Computed values

DFT-r2SCAN run on LaAg2O4 [I41/a] finished: D_calc = 7.216 g/cm3, mean distance to the closest neighbouring atom = 2.128 Å, unit cell dimension a = 6.086 Å, unit-cell parameter c = 10.40 Å, mean distance between the silver site and the 4 closest atoms = 2.070 Å
DFT-PBEsol run on Pd2AuSn [P4/mmm] finished: D_calc = 13.33 g/cm3, mean distance to the closest neighbouring atom = 2.827 Å, unit cell dimension a = 4.125 Å, unit-cell parameter c = 3.867 Å, mean distance between the gold site and the 12 closest atoms = 2.857 Å
HSE06+D3 run on Li2TiCl6 [P-31m] finished: D_calc = 2.313 g/cm3, mean distance to the closest neighbouring atom = 2.380 Å, unit cell dimension a = 6.183 Å, unit-cell parameter c = 5.952 Å, mean distance between the chlorine site and the 3 closest atoms = 2.464 Å
HSE06+D3 run on C11H24Cl6Tl2Te2 [P-1] finished: D_calc = 2.760 g/cm3, mean distance to the closest neighbouring atom = 1.397 Å, unit cell dimension a = 6.588 Å, cell length b = 13.14 Å, unit-cell parameter c = 14.48 Å, mean distance between the thallium site and the 3 closest atoms = 2.447 Å
DFT-HSE06 run on ZnAl2SnO6 [R3] finished: D_calc = 5.697 g/cm3, mean distance to the closest neighbouring atom = 1.904 Å, unit cell dimension a = 5.021 Å, unit-cell parameter c = 13.38 Å, mean distance between the aluminum site and the 6 closest atoms = 1.935 Å
DFT-r2SCAN run on Ta [Cccm] finished: D_calc = 16.30 g/cm3, mean distance to the closest neighbouring atom = 2.847 Å, unit cell dimension a = 2.935 Å, cell length b = 5.145 Å, mean distance between the tantalum site and the 10 closest atoms = 2.913 Å; vs expt.: Ta (Im-3m): density 16.6 g/cm³ (bulk)
DFT-r2SCAN run on RaSrCaFeSe6 [F-43m] finished: D_calc = 5.268 g/cm3, mean distance to the closest neighbouring atom = 2.705 Å, unit cell dimension a = 10.37 Å, mean distance between the Se site and its first-shell neighbors = 2.422 Å
DFT-PBEsol run on Ca3Mn2N4 [C2/m], ferromagnetic (010) sheets with alternating magnetization finished: D_calc = 4.130 g/cm3, mean distance to the closest neighbouring atom = 1.994 Å
DFT-r2SCAN run on Ti3Ga2 [P4/mbm] finished: D_calc = 5.776 g/cm3, mean distance to the closest neighbouring atom = 2.582 Å, unit cell dimension a = 6.991 Å, unit-cell parameter c = 3.330 Å, mean distance between the Ti site and its first-shell neighbors = 2.854 Å
DFT-r2SCAN run on Hf2TaVSi4 [Pmm2] finished: D_calc = 9.204 g/cm3, mean distance to the closest neighbouring atom = 2.592 Å, unit cell dimension a = 3.632 Å, cell length b = 7.528 Å, unit-cell parameter c = 4.627 Å, mean distance between the vanadium site and the 6 closest atoms = 2.576 Å
r²SCAN+rVV10 run on 1T-TaSe2 [P-3m1] finished: D_calc = 8.427 g/cm3, mean distance to the closest neighbouring atom = 2.597 Å, unit cell dimension a = 3.493 Å, unit-cell parameter c = 6.320 Å, mean distance between the selenium site and the 3 closest atoms = 2.597 Å; vs expt.: density 8.569 g/cm³ (1T), a = 3.475, c = 6.278 Å (powder XRD)
DFT-HSE06 run on BiTlF6 [Fm-3m], +1.2% uniaxial strain along [001] finished: D_calc = 5.032 g/cm3, mean distance to the closest neighbouring atom = 2.181 Å, distance from fluorine to the closest atom in its first coordination shell = 2.161 Å, longest center-to-vertex distance in the F coordination polyhedron = 2.276 Å, ⟨ε_⊥⟩ = -0.084 %
DFT-HSE06 run on Mg2Zn2TeS3 [Cm] finished: D_calc = 3.567 g/cm3, mean distance to the closest neighbouring atom = 2.411 Å, unit cell dimension a = 13.39 Å, cell length b = 4.060 Å, unit-cell parameter c = 7.017 Å, β (conventional cell) = 100.2 deg
DFT-PBEsol run on PtCoAl [P6_3/mmc] finished: D_calc = 12.13 g/cm3, mean distance to the closest neighbouring atom = 2.459 Å, unit cell dimension a = 4.102 Å, unit-cell parameter c = 5.278 Å, shortest interatomic distance involving Pt = 2.639 Å
DFT-r2SCAN run on W2Rh2CoAl5 [P1], P1 ordered phase finished: D_calc = 9.222 g/cm3, mean distance to the closest neighbouring atom = 2.506 Å, unit cell dimension a = 6.736 Å, cell length b = 6.736 Å, unit-cell parameter c = 6.854 Å
DFT-r2SCAN run on Y6CSb2S3 [C2/m] finished: D_calc = 5.059 g/cm3, mean distance to the closest neighbouring atom = 2.695 Å, unit cell dimension a = 18.29 Å, cell length b = 3.984 Å, unit-cell parameter c = 8.112 Å, β (conventional cell) = 100.4 deg